We ran r2SCAN meta-GGA on BiLi7O6 (R3m, rhombohedral) and found that its net moment is 0.00 μB per atom.
Experimentally, Hg2GeSe4 (I-4) has an optical gap of 1.17 eV (at an unstated temperature, by diffuse reflectance). We ran HSE06 hybrid DFT on Hg2GeSe4 (Pc) and found that its theoretical band gap is 1.24 eV.
In experiments on PbS (Fm-3m), the electronic permittivity is 17.2 (298 K). When galena (PbS) (Fm-3m) is calculated with r2SCAN meta-GGA, the electronic permittivity is 14.36.
When Li3LaSb2 (P-3m1) is calculated with r2SCAN with independent particles and G0W0's gap, where absorption reaches 1 per μm (remark: by direct transitions alone, 0.83 eV above the indirect gap), the photon energy at which absorption reaches 1 per μm is 1.22 eV.
We ran r2SCAN, of the electrons alone, at long wavelengths on BeF7NaSn (P21/c, monoclinic) and found that its birefringence is 0.009 and its refractive index is 1.315.
We ran r2SCAN meta-GGA on CoO2Pt delafossite and found that its width of the hyperbolic range of photon energy is 1.01 eV, its chroma C* is 3, its lightness L* is 73, its redness a* is 3, its yellowness b* is -1 and its least plasma energy over polarisations is 0.12 eV.
We ran Boltzmann equation in PET-MAD, on a structure that the potential relaxed and DFT didn't on PbRa3Se (Pnma, orthorhombic) (temperature: 300) and found that its mean lattice thermal conductivity at 300 K by the Boltzmann equation in a learned potential is 0.41 W/(m K), its lattice thermal conductivity in its best direction at 300 K by the Boltzmann equation in a learned potential is 0.53 W/(m K), its lattice thermal conductivity in its worst direction at 300 K by the Boltzmann equation in a learned potential is 0.30 W/(m K), its ratio of the best direction's lattice thermal conductivity to the worst's at 300 K by the Boltzmann equation in a learned potential is 1.75, its mean lattice thermal conductivity with one isotope of each element at 300 K by the Boltzmann equation in a learned potential is 0.41 W/(m K) and its mean width of the phonons, as a share of their frequency, at 300 K by the Boltzmann equation in a learned potential is 3.8 %.
When C3Ca2Li2O9 (C2, monoclinic) is calculated with r2SCAN meta-GGA, the theoretical band gap is 5.80 eV.
We ran DFT (PBEsol) on AlSn2Y (P4/mmm, tetragonal) and found that its density is 6.38 g/cm³ and its states at Fermi level is 0.44 per eV per atom.
When hexagonal Li3Sb is calculated with r2SCAN meta-GGA, the energy of formation is -0.74 eV per atom.
In the lab, NbO5P (Pnma) shows a volume of 14.25 Å³/atom (diffraction). We ran r2SCAN meta-GGA on β-NbO5P (Pnma, orthorhombic) and found that its volume is 14.6 Å³ per atom.
When NaN3 (R-3m) is measured, the formation enthalpy is 21.7 kJ/mol (298.15 K). We ran r2SCAN+rVV10 on NaN3 (R-3m) and found that its energy of formation is -0.17 eV per atom.
When LiNaSb2Zn2 (P-4m2, tetragonal) is calculated with r2SCAN+rVV10, the net moment is 0.00 μB per atom.
When Ba3ClI5 (Amm2, orthorhombic) is calculated with r2SCAN+rVV10, the static permittivity is 9.7.
When HoIn3 (Pm-3m, cubic) is calculated with r2SCAN meta-GGA, the energy of formation is -0.52 eV per atom.
When sulvanite-type Cu3TaS4 (P-43m) is calculated with r2SCAN, at 300 K with vibrations, the volume at 300 K with vibrations by r2SCAN is 21.03 Å³ per atom.